C14H13NO2 (P-1): calculated and measured properties

### Volume
| source | value | notes |
|---|---|---|
| expt. | 9.79 Å³/atom | 296 K, diffraction |
| r2SCAN+rVV10 | 9.21 Å³/atom | calculated |